DFT results

With HSE06, we obtain for a substitutional Na impurity at the Al site in calcium titanate-type MgAl2O4 (Na doping level: 12.5%) a computed max. energy gap near EF of 4.979 eV, a computed energy separation between the highest filled and lowest empty states of 1.448 eV, a net spin magnetisation per cell of 2 μB and a max. atomic spin moment ms of 0.652 μB.
In the lab, undoped Sr2SnO4 (Cmce) shows an optical gap of 4.6 eV (roughly, at an unstated temperature, by optical absorption). With r2SCAN-L, we obtain for a substitutional W impurity at the Sn site in Sr2SnO4 (Cmce, No. 64) (site fraction 1/4) a computed max. energy gap near EF of 2.905 eV and a computed energy separation between the highest filled and lowest empty states of 0.307 eV.
With PET-MAD-S 1.6 (machine-learned potential), we obtain for ordered Hf0.5Ti0.5As0.5P0.5 (P-3m1, No. 164) a ΔEf of -1.29 eV atom⁻¹.
With LDA, we obtain for In4Sb3Se (I-42m) a density of states within about 0.4 eV of the Fermi energy of 0.287 states/eV per atom.
Calculations on a substitutional Pd impurity at the Si site in Mg2SiO4 (P-3m1, No. 164) (site fraction 1/6) with BLYP (remark: doubtful: it includes the strain energy of another functional's geometry) yield a substitution energy of 8.83 eV.
Calculations on La2IrAg (R-3m) with PBEsol yield a mean carrier speed at the Fermi energy of 4.146 10⁵ m/s, a polycrystalline shear modulus in the Voigt-Reuss-Hill approximation of 21.12 GPa, a VRH-averaged elastic modulus E of 56.25 GPa, a C11 of 91.07 GPa, a C12 of 40.96 GPa and a C13 of 45.04 GPa.
Calculations on Ge2ZrF8 (C2/m, No. 12) with rVV10 (remark: without LO-TO splitting) yield an ω_max(Γ) of 566 cm⁻¹.
With HSE06, we obtain for the (010) surface of YNiZn3 (P21/m) (6.0 Å film) a density of states within about 0.2 eV of the Fermi energy of 0.388 states/eV per atom.
Calculations on Ta2Ru5Rh (Amm2, No. 38) with r2SCAN yield a ΔEf of -0.27 eV atom⁻¹.
Calculations on a neutral B-site vacancy in La2Ir5B4 (Fmmm, No. 69) (33 atoms per supercell, pure elements as reference) with HSE06 (remark: doubtful: it includes the strain energy of another functional's geometry) yield an E_f of 1.27 eV.
With HISS, we obtain for the (010) surface of La2YRhPd2Sn3 (Amm2) (6.5 Å film) a computed energy band gap of 0.00 eV.
As measured, Ga2AlN3 (alloy, P63mc) has a band gap of 4.09 eV (film, photoluminescence peak). Calculations on a neutral N-site vacancy (site 1 of 3) in Ga2AlN3 (P-4m2, No. 115) (48-site supercell) with r2SCAN0 (remark: doubtful) yield a computed max. energy gap near EF of 2.182 eV and a net spin magnetisation per cell of 1 μB.